First-principles data

W2MoCo [R-3m] by r²SCAN -> net magnetization 0.4 μB per atom
Ni3Pd [I4/mmm], spins ferromagnetic by r²SCAN -> net magnetization 0.7 μB per atom; vs measured: Ni0.75Pd0.25 (alloy, Fm-3m): saturation moment per atom 0.59 μB
CoCrF6 [R-3] by HSE03 -> net magnetization 0.1 μB per atom
Ta2WFe [P4/mmm, tetragonal], opposite spins on successive (001) layers by HISS -> net magnetization 0.0 μB per atom